{"formula": "Ni5Pd4", "sg": "I4/mmm", "xc": "r2SCAN meta-GGA", "formation energy per atom [eV per atom]": 0.02}
{"formula": "monoclinic SiAs2Se7", "sg": "No. 14", "xc": "r2SCAN+rVV10", "formation energy per atom [eV per atom]": -0.20}
{"formula": "tetragonal Pt2NiSc", "sg": "No. 123", "case": "double counting: fixed, kelvin: 600", "xc": "PBEsol+DMFT at 600 K with a fixed double counting, paramagnetic", "DMFT gap in the paramagnetic phase [eV]": 0.0, "DMFT quasiparticle mass enhancement m*/mb": 1.60, "DMFT-calculated electronic heat capacity coefficient per f.u. [mJ/(mol K²)]": 15.9, "maximum single-axis long-lived local moment of the paramagnetic phase from DMFT [Bohr magnetons]": 0.30, "largest DMFT instantaneous on-site magnetic moment (z component) [Bohr magnetons]": 1.02}
{"formula": "tetragonal CaBa2Se", "sg": "No. 129", "xc": "r2SCAN meta-GGA", "maximum atomic magnetic moment μ_max [Bohr magnetons]": 0.12, "μ0M [T]": 0.01, "modulus of the electron spin polarization P(EF) [%]": 34, "energy gain of the FM state over the most stable alternative spin configuration [meV per magnetic atom]": 152}
{"formula": "triclinic Pd13Se2", "sg": "No. 2", "xc": "r2SCAN meta-GGA", "volume per atom [Å3/atom]": 15.4}
{"formula": "orthorhombic Cr3GeC", "sg": "No. 63", "xc": "DFT (PBEsol)", "volume per atom [Å3/atom]": 10.9}
{"formula": "tetragonal Fe4MnN5", "sg": "No. 119", "xc": "r2SCAN meta-GGA", "net spin moment [Bohr magnetons per atom]": 0.00}
{"formula": "Co19NiAl15", "sg": "I4", "xc": "r2SCAN meta-GGA", "volume per atom [Å3/atom]": 11.4}
{"formula": "Sr3Ru2O7", "sg": "Ccce", "xc": "r2SCAN meta-GGA", "calculated band-gap energy [eV]": 0.00}
{"formula": "orthorhombic Ga2CoO5", "sg": "No. 58", "xc": "r2SCAN+U", "volume per atom [Å3/atom]": 12.4}
{"formula": "ScSi", "sg": "Pmma", "xc": "r2SCAN meta-GGA", "net spin moment [Bohr magnetons per atom]": 0.00}
{"formula": "beta-LiUO6As", "xc": "DD-r2SCANH with spin-orbit coupling", "lowest direct band-to-band transition energy minus band gap in DD-r2SCANH [eV]": 0.02}
{"formula": "rhombohedral InMg3Sr", "sg": "No. 160", "xc": "r2SCAN meta-GGA", "net spin moment [Bohr magnetons per atom]": 0.04}
{"formula": "monoclinic Nb2RuO7", "sg": "No. 15", "xc": "r2SCAN+rVV10", "maximum atomic magnetic moment μ_max [Bohr magnetons]": 1.01, "μ0M [T]": 0.00, "energy gain of the FM state over the most stable alternative spin configuration [meV per magnetic atom]": -156}
{"formula": "monoclinic AuCo3O6", "sg": "No. 14", "xc": "r2SCAN+U", "remark": "without spin-orbit coupling", "calculated band-gap energy [eV]": 0.10}
{"formula": "cubic Ba4Si23", "sg": "No. 223", "xc": "r2SCAN meta-GGA", "net spin moment [Bohr magnetons per atom]": 0.00}
{"formula": "triclinic Zn2FeEr", "sg": "No. 2", "xc": "r2SCAN meta-GGA", "D_calc [g/cc]": 8.50, "energy relative to competing phases [meV per atom]": 53, "density of states at the Fermi energy [per eV per atom]": 0.54}
{"formula": "triclinic WHfO5", "sg": "No. 2", "xc": "r2SCAN+rVV10", "D_calc [g/cc]": 8.20, "energy relative to competing phases [meV per atom]": 24, "E_coh per atom [eV per atom]": 7.15}
{"formula": "monoclinic VMg3O4", "sg": "No. 13", "xc": "HSE06 hybrid DFT", "calculated minimum direct energy gap [eV]": 3.28}
{"formula": "Fr2BiCu3F11", "sg": "Cm", "xc": "r2SCAN+U", "remark": "the magnetic order is undecided", "net spin moment [Bohr magnetons per atom]": 0.00}
{"formula": "chalcopyrite SnMgSb2", "xc": "a photovoltaic cell's simulation (drift-diffusion, with HSE06's gap and AMSET on r2SCAN's bands)", "power conversion efficiency under 520 nm laser illumination [%]": 17.6, "fill factor under 520 nm laser illumination [%]": 75, "zero-bias spectral responsivity (SR) at a laser wavelength of 520 nm [mA/W]": 416, "open-circuit photovoltage under laser excitation at 520 nm [V]": 0.56}
{"formula": "Dy2PdGeO6", "sg": "P42/mnm", "xc": "r2SCAN meta-GGA", "remark": "4f levels left out", "calculated band-gap energy [eV]": 0.26}
{"formula": "Li3WO4(OH)", "sg": "P-1", "case": "(11-1) surface", "xc": "r2SCAN meta-GGA", "surface formation energy [J/m²]": 0.45}
{"formula": "trigonal TiNiYS5", "sg": "No. 143", "xc": "r2SCAN+rVV10", "D_calc [g/cc]": 3.70, "energy relative to competing phases [meV per atom]": 82, "E_coh per atom [eV per atom]": 5.09, "density of states at the Fermi energy [per eV per atom]": 0.19}
{"formula": "orthorhombic CrMnSiO4", "sg": "No. 62", "xc": "r2SCAN+U", "net spin moment [Bohr magnetons per atom]": 0.14}
{"formula": "tetragonal Al2RuSi", "sg": "No. 136", "xc": "r2SCAN meta-GGA", "net spin moment [Bohr magnetons per atom]": 0.00}
{"formula": "monoclinic Ni3Ca6LiO12", "sg": "No. 5", "xc": "r2SCAN meta-GGA", "maximum atomic magnetic moment μ_max [Bohr magnetons]": 0.84, "μ0M [T]": 0.05, "energy gain of the FM state over the most stable alternative spin configuration [meV per magnetic atom]": 11}
{"formula": "orthorhombic SnHfYN3", "sg": "No. 62", "xc": "r2SCAN+rVV10", "volume per atom [Å3/atom]": 15.6}
{"formula": "NiIn2Sb3", "sg": "P2", "xc": "PET-MAD, harmonic, on a structure that the potential relaxed and DFT didn't", "lowest Γ-point optical phonon frequency from a machine-learned potential (negative if imaginary) [cm-1]": 12, "highest zone-centre mode wavenumber from an ML force field neglecting LO/TO splitting [cm-1]": 261, "lowest phonon frequency at cell-doubling wavevectors from a machine-learning potential (negative if imaginary) [cm-1]": 7, "wavenumber of the largest imaginary mode from a machine-learned force field (written as negative, 0 if absent) [cm-1]": 0, "highest phonon frequency from a machine-learned interatomic potential [cm-1]": 263, "average vibrational frequency calculated with a machine-learned force field [cm-1]": 125}
{"formula": "orthorhombic Fe2Ba2O5", "sg": "No. 63", "xc": "r2SCAN meta-GGA", "maximum atomic magnetic moment μ_max [Bohr magnetons]": 3.46, "μ0M [T]": 0.00, "energy gain of the FM state over the most stable alternative spin configuration [meV per magnetic atom]": -337, "measured": "BaFeO2.5 (monoclinic vacancy-ordered perovskite, P21/c): ordered moment 4.2 μB (for Fe, 300 K, neutron powder diffraction)"}
{"formula": "hexagonal SnZnSr", "sg": "No. 194", "xc": "r2SCAN meta-GGA", "formation energy per atom [eV per atom]": -0.62}
{"formula": "tetragonal GaCoCr2", "sg": "No. 131", "xc": "r2SCAN meta-GGA", "formation energy per atom [eV per atom]": 0.00}